Computed values

When trigonal Rb2PdC2 (#164) is calculated with PET-OMat-S+D3(BJ) (machine-learned potential), the C44 is 5.02 GPa and the νH is 0.315.
When tetragonal YSi2NbO8 (#82) is calculated with HSE06@PBE, the calculated smallest direct gap is 4.931 eV.
We ran PBE+D3(BJ) on monoclinic ZrCl4 (#13) and found that its D_calc is 2.809 g cm⁻³, its average distance from each atom to its closest neighbor is 2.395 Å, its lattice constant a is 6.322 Å, its lattice parameter b is 7.408 Å, its lattice parameter c is 6.208 Å and its conventional unit-cell parameter β is 108.6 deg. In the lab, it shows a density of 2.8 g/cm³ (monoclinic) and a = 6.361, b = 7.407, c = 6.256 Å (X-ray diffraction, on the paper's own axes).
We ran PBEsol on tetragonal LiFeAs (#129) and found that its formation enthalpy is -0.48 eV/atom.
When trigonal LiNiInF6 (#163) is calculated with PBE+U, the formation enthalpy is -2.74 eV/atom.
When tetragonal Al5InN6 (#123) is calculated with PET-MAD-S 1.6 (machine-learned potential), the volume is 9.2 Å³ per atom.
We ran vdW-DF2 on 3R-MoSSe ([11-20] axis strained uniaxially by +2%) and found that its volume is 22.1 Å³ per atom.
When orthorhombic Nd2FeAs2 (#72) is calculated with PBE (remark: 4f levels left out), the calculated Eg sampled on the k-grid (possibly larger than the full-zone gap, set to 0 when less than 0.1 eV) is 0.00 eV.
When rock-salt MgS (Fm-3m) (-0.5% uniaxial strain along [001]) is calculated with RPBE, the energy relative to the unstrained structure is 0.202 meV/atom and the uniaxial stress σ (positive in tension) is -0.574 GPa.
We ran PET-OMAD-S (machine-learned potential) on CuPt-ordered InGaAs2 (R3m) (-1.5% biaxial strain in the (0001) plane) and found that its lowest q = 0 optical phonon frequency ν_opt (minus sign if imaginary) is 41.12 cm⁻¹.
We ran vdW-DF-cx on rhombohedral BiTe (#166) (biaxially strained by -0.5% in the (0001) plane) and found that its DOS within ~0.2 eV of EF is 0.635 states/eV per atom, its energy relative to the unstrained structure is 0.247 meV/atom and its avg. in-plane stress (+ = tension) is -0.245 GPa.
We ran PBE on monoclinic CrCoNi2B4 (#6) and found that its shortest center-to-vertex distance in the Cr coordination polyhedron is 2.134 Å and its maximum first-shell bond length around chromium is 2.179 Å.
When monoclinic AgAlB4C4 (#10) ([001] axis strained uniaxially by +0.5%) is calculated with PBE, the energy relative to the unstrained structure is -0.006 meV/atom and the uniaxial stress σ (positive in tension) is 0.494 GPa.
When Pt3NiSi4 (Pm) (+2% biaxial strain in the (001) plane) is calculated with PBE, the volume is 14.9 Å³ per atom.
When GaAlSb2 (P-4m2) is calculated with PET-OMat-S (machine-learned potential), the C44 is 37.54 GPa, the νH is 0.245, the empirically estimated Vickers hardness is 4.462 GPa, the polycrystalline longitudinal sound velocity is 4.321 km/s, the transverse sound velocity vt of the polycrystalline aggregate is 2.511 km/s and the elastic Debye temperature θD is 266.6 K. In the lab, Al0.5Ga0.5Sb (alloy, F-43m) shows a Knoop hardness of 3.29 GPa (polycrystal).
We ran PBEsol on orthorhombic Al7N2P3As2 (#44) and found that its D_calc is 3.115 g cm⁻³, its average distance from each atom to its closest neighbor is 2.210 Å, its lattice constant a is 3.714 Å, its lattice parameter b is 3.717 Å, its lattice parameter c is 35.50 Å and its average distance from the Al site to its first coordination shell is 2.228 Å.
We ran PBE+U on monoclinic Sr4Cr6WO16 (#5) and found that its largest on-site spin moment is 2.880 μB.
When orthorhombic Na4Au2SbAs (#38) (biaxially strained by +0.75% in the (100) plane) is calculated with PBE, the volume is 25.1 Å³ per atom.
We ran PBE on layered LiCoO2 (R-3m) (+3% biaxial strain in the (0001) plane) and found that its calculated smallest direct gap is 1.008 eV.
We ran rSCAN on trigonal Co3Ni2Ag (#164) (remark: doubtful: it includes the strain energy of another functional's geometry) and found that its formation enthalpy is 0.16 eV/atom.
We ran r²SCAN on Pb2SSe (R-3m) and found that its volume is 28.0 Å³ per atom.
When orthorhombic CoWP (#62) (biaxially strained by +1.2% in the (001) plane) is calculated with PBEsol, the DOS within ~0.4 eV of EF is 0.633 states/eV per atom.
When cubic WO3 (#221) ([110] axis strained uniaxially by -1.5%) is calculated with PBEsol (remark: doubtful), the lowest q = 0 optical phonon frequency ν_opt (minus sign if imaginary) is -301.0 cm⁻¹.
We ran PBEsol on monoclinic ordered Sn0.375Si0.125Ge0.5 (#8) and found that its volume is 26.6 Å³ per atom.
When hexagonal ZrN (#194) ([0001] axis strained uniaxially by +0.5%) is calculated with r²SCAN, the lowest q = 0 optical phonon frequency ν_opt (minus sign if imaginary) is 172.8 cm⁻¹.
We ran PBE0@PBE on monoclinic InAlO3 (#8) and found that its calculated electronic band gap is 4.15 eV.
When ScHS2 (Cmc21) (+1.5% biaxial strain in the (010) plane, other dimensions held) is calculated with PET-OMat-S+D3(BJ) (machine-learned potential), the energy relative to the unstrained structure is 3.449 meV/atom and the avg. in-plane stress (+ = tension) is 1.852 GPa.
When NaLiO (F-43m) is calculated with PBE, the lattice constant a is 5.221 Å, the D_calc is 2.143 g cm⁻³, the average distance from each atom to its closest neighbor is 2.261 Å and the min. NN distance for Li is 2.261 Å.
We ran PET-OMAD-S+D3(BJ) (machine-learned potential) on ZrPCl (P3m1) and found that its lowest q = 0 optical phonon frequency ν_opt (minus sign if imaginary) is 145.1 cm⁻¹.
When monoclinic TiC3O8 (#5) is calculated with SevenNet-l3i5+D3(BJ) (machine-learned potential), the volume is 9.1 Å³ per atom.
When low cristobalite (SiO2) (+2.25% shear, axes [110] and [001]) is calculated with non-SCC DFTB (tight binding), the lowest q = 0 optical phonon frequency ν_opt (minus sign if imaginary) is 30.62 cm⁻¹.
When monoclinic Li2Mn3NbO8 (#12) is calculated with HSE06, the net magnetization is 0.29 μ_B/atom.